Simulation summary

Within LDA, MnCrHf₂ in Fm3̄m, No. 225 (-2% axial strain in the [111] direction) is found to have a theoretical E_gap of 0.00 eV.
InLiKAs in R3m, No. 160 was studied in HSE, where its theoretical E_gap equals 1.10 eV.
baddeleyite-type scandium oxyfluoride (+2% (001) biaxial strain) was studied in GGA-PBEsol, where its theoretical E_gap equals 4.39 eV.
BiInLiCs in R3m, No. 160 was studied in GGA-PBEsol, where its theoretical E_gap equals 0.25 eV.
Within HSE, Al₂CaAs₂ in R3̄m, No. 166 (shear strain of +1.8% between the [11̄00] and [112̄0] directions) is found to have a theoretical E_gap of 0.70 eV.
monoclinic Cu₂SiS₃ was studied in HSE12, where its theoretical E_gap equals 2.93 eV. Experimentally, Cu2SiS3 (Cc) has a band gap of 2.56 eV (powder).
Within LDA, Sr2ScO3F in P4/nmm is found to have a theoretical E_gap of 3.47 eV. In experiments on Sr2ScO3F (K2MgF4-type layered perovskite, I4/mmm), the band gap is 5.38 eV (powder, diffuse reflectance spectroscopy).
SnCo₂Fe₂ in R3̄m, No. 166 was studied in HSE, where its theoretical E_gap equals 0.00 eV.
BiInCdTe in R3m, No. 160 (at the lattice parameters of CdInSbTe) was studied in PBEsol0, where its theoretical E_gap equals 0.64 eV.
MoBa₃O₆ in C2/m, No. 12 (shear strain of +2.25% between the [100] and [010] directions) was studied in HSE, where its theoretical E_gap equals 3.38 eV.
open-framework silicon (Si24) was studied in GLLB-SC, where its theoretical E_gap equals 0.94 eV. When Si (Cmcm) is measured, the band gap is 1.3 eV (open-framework Si24, quasidirect).
CuAuS in Cmcm, No. 63 was studied in HSE03, where its theoretical E_gap equals 0.58 eV.
Within HSE, Ba₂HgSbBi in Cmc2₁, No. 36 (+1.5% (001) biaxial strain) is found to have a theoretical E_gap of 0.26 eV.
In₂CuAsSe₂ in I4̄m2, No. 119 was studied in HSE, where its theoretical E_gap equals 0.54 eV.
InAl5As4Bi2 in P3m1 (on the lattice of InAl5As4Sb2) was studied in r²SCAN, where its theoretical E_gap equals 0.00 eV.
Within HSE06+D3, C₁₆H₁₂Te₂ in P2₁/c, No. 14 is found to have a theoretical E_gap of 1.75 eV.